Q: What does PBEsol give for Nb3W2V (P4/mmm, No. 123)?
A: The density of states N(E) averaged over approximately EF ± 0.2 eV is 1.022 states/eV per atom, the Hill-averaged shear modulus GH is 62.01 GPa, the Young's modulus E in the Hill approximation is 170.4 GPa, the elastic stiffness coefficient c11 is 354.8 GPa, the elastic stiffness coefficient c12 is 154.8 GPa and the elastic stiffness coefficient c13 is 168.3 GPa.

Q: What does r²SCAN give for Ti2Pd2LiAg (Amm2, No. 38)?
A: The density of states N(E) averaged over approximately EF ± 0.2 eV is 0.540 states/eV per atom.

Q: What does HISS give for Ni3Sn (I4/mmm, No. 139)?
A: The density of states N(E) averaged over approximately EF ± 0.2 eV is 0.318 states/eV per atom and the average electron speed at the Fermi level is 7.948 10⁵ m/s.

Task: estimate the LDA result for In2Al3N2Sb3 (R3m).
Answer: density of states N(E) averaged over approximately EF ± 0.2 eV 0.261 states/eV per atom

Task: estimate the PBEsol result for CuInSe2 (R3m, No. 160).
Answer: density of states N(E) averaged over approximately EF ± 0.2 eV 0.129 states/eV per atom, Hill-averaged shear modulus GH 19.21 GPa, Young's modulus E in the Hill approximation 52.03 GPa, elastic stiffness coefficient c11 94.16 GPa, elastic stiffness coefficient c12 51.83 GPa and elastic stiffness coefficient c13 35.44 GPa
In experiments on CuInSe2 (I-42d), the shear modulus is 21.81 GPa (polycrystal, 295 K, from pulse-echo speeds of sound). In experiments on CuInSe2 (chalcopyrite, I-42d), the Young's modulus is 68.8 GPa (ultrasound).

Task: estimate the LDA (VWN) result for ordered Ti0.75Zr0.25 (Cmmm, No. 65) (at the lattice parameters of Sc3Zr).
Answer: density of states N(E) averaged over approximately EF ± 0.2 eV 2.433 states/eV per atom, average electron speed at the Fermi level 2.427 10⁵ m/s and highest spin moment of any atom 0.000 μB

Task: estimate the HSE06 result for ordered ScTe0.5S0.5 (R3m, No. 160) (+2% (11-20) biaxial strain, out-of-plane dimension fixed) (remark: doubtful: the average over energy may be far from the value at the Fermi level itself, and can even change the other way).
Answer: density of states N(E) averaged over approximately EF ± 0.2 eV 0.165 states/eV per atom

Q: What does revTPSS give for LaAuCo2 (R3m)?
A: The density of states N(E) averaged over approximately EF ± 0.2 eV is 0.528 states/eV per atom, the average electron speed at the Fermi level is 3.025 10⁵ m/s, the spin polarization P close to the Fermi level is -18.73 % and the highest spin moment of any atom is 1.576 μB.

Task: estimate the optB86b-vdW result for RbSrMgIn (F-43m, No. 216) (at the lattice parameters of BaSrMgIn).
Answer: density of states N(E) averaged over approximately EF ± 0.2 eV 0.931 states/eV per atom and average electron speed at the Fermi level 3.979 10⁵ m/s

Task: estimate the r2SCAN+rVV10+SOC result for ZrNiSi (P-62m, No. 189).
Answer: density of states N(E) averaged over approximately EF ± 0.2 eV 0.489 states/eV per atom

Task: estimate the LDA result for Ga4Pb (I4/m, No. 87) (at the lattice parameters of Al4Pb).
Answer: density of states N(E) averaged over approximately EF ± 0.2 eV 0.409 states/eV per atom

Task: estimate the TPSS result for ZrMoGeS6 (P3m1, No. 156).
Answer: density of states N(E) averaged over approximately EF ± 0.2 eV 0.211 states/eV per atom